Computed values

Crystal & Symmetry & System & measured & Method & Remark & Calculated band gap [eV] \\
\hline
manganese aluminum & - & film, in (100) orientation,, about 8 Å thick (on the ordered crystal's own axes), with Sn for the outermost Al & - & HSE06 & - & 0.00 \\
Li3 Pr1 Sb2 & P-3m1, No. 164 & - & - & HSE06 & - & 0.00 \\
Al$_{3}$CuY$_{2}$ & P3m1 & (11-20) surface, 4.4 Å film & - & HISS & - & 0.00 \\
GaMnNi$_{3}$ & - & film, in (110) orientation,, about 8 Å thick (on the ordered crystal's own axes), with Pt for the outermost Ni & - & r2SCAN & - & 0.00 \\
As$_{3}$Ga$_{3}$InP & R3m & (11-20) surface, 4.0 Å film & - & HSE06 & - & 2.33 \\
CuGe$_{2}$IrLa & I-4m2 & (100) surface, 8.3 Å film & - & rev-vdW-DF2 & - & 0.00 \\
HfTa4Ir5 & P4/mmm & (110) surface, 6.1 Å film & - & HSE06 & - & 0.00 \\
MoNb$_{2}$Ni & P4/mmm & (110) surface, 9.1 Å film & - & HISS & - & 0.00 \\
ordered SnS$_{1.6}$Se$_{0.4}$ & C2/m & - & SnS1.6Se0.4 (alloy, P-3m1): optical gap 1.9 eV (300 K, piezoreflectance) & rVV10 & - & 0.77 \\
CaY2TiP4 & P2/m & - & - & HSE06 & - & 0.00 \\
TlCO2H & Pnna, No. 52 & - & - & GAM & - & 3.42 \\
MoPt & P4/mmm & (101) surface, 11.3 Å film & - & LDA & - & 0.00 \\
AsIn$_{3}$P$_{2}$ & C2 & - & - & HSE06 & - & 1.01 \\
Br$_{4}$Cl$_{2}$Rb$_{3}$Tl$_{3}$ & Cm & - & - & DD-PBE0 & - & 5.14 \\
Ac$_{2}$MgO$_{4}$ & I4/mmm & (100) surface, 5.9 Å film & - & PBEsol & - & 1.34 \\
GeO$_{8}$SiSn$_{2}$ & I-4m2 & - & - & HSE06 & - & 3.71 \\
BiLa$_{2}$Te & I4$_{1}$/amd & - & - & HISS & - & 0.00 \\
C49 zirconium disilicide & - & (100) surface, 3.7 Å film & bulk ZrSi2 (Cmcm): band gap 0 eV (metallic, no gap) & HSE06 & - & 0.00 \\
CCrGeMn$_{2}$ & I4/mcm & - & - & PBEsol & doubtful & 0.00 \\
VMoS2Te2 & Cm & - & - & HSE06+D3(BJ) & - & 0.00 \\
pseudobrookite O$_{5}$Sc$_{2}$Ti & - & - & - & HSE06 & - & 4.88 \\
Fe8Zn & I4/mmm & (110) surface, 11.9 Å film & - & PBEsol & - & 0.00 \\
Al$_{2}$SeTe$_{3}$Zn & P1 & - & - & HSE06 & - & 2.45 \\
BiTe$_{3}$Y$_{4}$ & Cmmm & - & - & OFR2 & - & 0.00 \\